DFT results

Within MACE-MPA-0 (machine-learned potential), PtPdSi2 (No. 31) ((100) biaxial strain, ε = +0.8%) is found to have a volume of 15 Å³ per atom.
Within PET-OMat-S (machine-learned potential), TiWCo6 (No. 123) is found to have a volume of 11 Å³ per atom.
In2AsSb (No. 115) was studied in DFT (PBEsol) (remark: doubtful), where its elastic constant C44 equals 28.40 GPa, its Poisson's ratio (Hill average) equals 0.311, its Vickers hardness (empirical estimate) equals 3.143 GPa, its longitudinal speed of sound in a polycrystal equals 3.670 km/s, its transverse speed of sound in a polycrystal equals 1.921 km/s and its elastic Debye temperature equals 202.8 K.
Within HSE06@PBE, W4S5Se3 (No. 8) is found to have a calculated smallest direct gap of 1.850 eV.
Within r2SCAN+D3(BJ), Se (No. 55) (remark: doubtful: it includes the strain energy of another functional's geometry) is found to have an energy relative to the P3121 structure of 182.1 meV/atom.
Within DFT (PBE), Ho3Ni6Al2 (No. 229) is found to have a lattice constant a of 8.869 Å. In the lab, it shows a = 8.888 Å (diffraction).
Au2ClBr (I41md) was studied in DFT (PBE), where its hole mass (harmonic mean over directions) equals 0.670 m_e.
Cd3B2Sn3C2 (P-6m2) (-0.8% biaxial strain in the (0001) plane) was studied in SevenNet-l3i5 (machine-learned potential), where its volume equals 18 Å³ per atom.
GeSi3O8 (C2) (+1.6% biaxial strain in the (001) plane) was studied in MACE-MPA-0 (machine-learned potential), where its volume equals 16 Å³ per atom.
Within SevenNet-l3i5 (machine-learned potential), PbTiO2Te (P4mm) (remark: without LO-TO splitting) is found to have a highest zone-center phonon frequency of 391 cm⁻¹.
Within PET-OMat-S (machine-learned potential), Lu2Ru3Si5 (No. 72) is found to have a volume of 16 Å³ per atom. Measurements on Lu2Ru3Si5 (P4/mnc) find a volume of 15.69 Å³/atom (diffraction).
Within PET-OMat-S (machine-learned potential), HfTiB2 (No. 11) ((001) biaxial strain, ε = +1%) is found to have a volume of 12 Å³ per atom.
Within PET-OMat-S (machine-learned potential), Mg2HfSiO6 (R3) (+1.2% uniaxial strain along [0001]) is found to have a volume of 10 Å³ per atom.
Within DFT (PBE), ZrTiH2 (No. 6) ((001) biaxial strain, ε = +0.75%) is found to have a density of states within about 0.4 eV of the Fermi level of 0.647 states/eV per atom, an energy relative to the unstrained cell of 0.742 meV/atom and a mean in-plane stress, positive in tension of 1.516 GPa.
SnGeO4 (Cmmm) (+1.5% uniaxial strain along [100]) was studied in DFT (PBEsol), where its calculated smallest direct gap equals 0.483 eV.
LiInIr4O8 (No. 216) (+2% biaxial (001) strain at constant perpendicular cell length) was studied in DFT (PBE), where its mean distance to the nearest neighbour equals 2.114 Å, its shortest distance from Li to its first shell of neighbours equals 2.236 Å and its longest distance from Li to its first shell of neighbours equals 2.236 Å.
MgZnO2 (P3m1) (+3% biaxial strain in the (0001) plane) was studied in DFT (PBEsol), where its lattice constant a equals 3.327 Å, its lattice constant c equals 15.43 Å, its density equals 4.096 g/cm³, its mean distance to the nearest neighbour equals 1.987 Å, its shortest distance from Zn to its first shell of neighbours equals 1.983 Å and its longest distance from Zn to its first shell of neighbours equals 2.011 Å.
BaTiO3 (No. 20) was studied in DFT (PBEsol), where its mean electron effective mass equals 0.69 electron masses. In the lab, BaTiO3 (phase not stated) shows an electron mass of 10 m_e (smallest effective mass, slightly oxygen-deficient).
Within DFT (PBE), Ge3TiO8 (No. 12) is found to have a volume of 10 Å³ per atom.
Within PBE+D3(BJ), SnMoS2Se2 (No. 156) (+1.6% biaxial (0001) strain at constant perpendicular cell length) is found to have a mean distance to the nearest neighbour of 2.569 Å, a shortest distance from Sn to its first shell of neighbours of 2.587 Å and a longest distance from Sn to its first shell of neighbours of 2.693 Å.
Within WC, In2AlPSb2 (No. 156) (P = 2 GPa) is found to have a calculated band gap of 0.0 eV.
MgFeF4 (No. 65) ([001] axis strained by -2.25%, remaining dimensions unchanged) was studied in PET-OMat-S (machine-learned potential), where its lowest optical phonon at the zone centre (negative if imaginary) equals 29.08 cm⁻¹.
Within DFT (PBE), PtNiCu6 (No. 123) is found to have a density of states within about 0.2 eV of the Fermi level of 0.509 states/eV per atom.
Within DFT (PBE), CoGe2 (P-3m1) is found to have a lattice constant a of 3.026 Å, a lattice constant c of 5.612 Å, a density of 7.618 g/cm³ and a mean distance to the nearest neighbour of 2.423 Å. In the lab, CoGe2 (face-centered orthorhombic) shows a density of 7.5 g/cm³.
Pt4GeSi3 (No. 6) (uniaxially strained by +2.4% along [100]) was studied in DFT (PBE), where its density of states within about 0.2 eV of the Fermi level equals 0.246 states/eV per atom, its energy relative to the unstrained cell equals 4.297 meV/atom and its uniaxial stress, positive in tension equals 3.351 GPa.
MgSn2CdS4 (No. 65) (P = 2 GPa) was studied in LAK, where its density of states within about 0.2 eV of the Fermi level equals 0.112 states/eV per atom.
Within DFT (PBEsol), CsCuO2 (No. 63) (+1.5% biaxial (001) strain at constant perpendicular cell length) (remark: without LO-TO splitting) is found to have a highest zone-center phonon frequency of 653 cm⁻¹.
W3Ta3PtAg (No. 47) ((001) biaxial strain, ε = -0.75%) was studied in EAM (force field) (remark: doubtful: it relaxed to a cell whose proportions differ from the given one's by over 8%), where its energy relative to the unstrained cell equals 2.205 meV/atom and its mean in-plane stress, positive in tension equals -2.788 GPa.
Within PBE+D3(BJ)+SOC, a two-dimensional crystal of Sb2SeTe2 (uniaxial ε = +0.5% along the shortest lattice translation) (remark: doubtful) is found to have an ionization potential of 5.4 eV.
Within hybrid DFT (HSE06), a sheet of BiSbI6 (-2% uniaxial strain along a shortest lattice vector) is found to have a calculated band gap of 2.9 eV.
Within DFT (PBEsol), Co2PAs (No. 187) is found to have a volume of 12 Å³ per atom.
Within DFT (PBEsol), YInGeSiO7 (No. 1) ((001) biaxial strain, ε = -1%) is found to have a calculated smallest direct gap of 3.035 eV.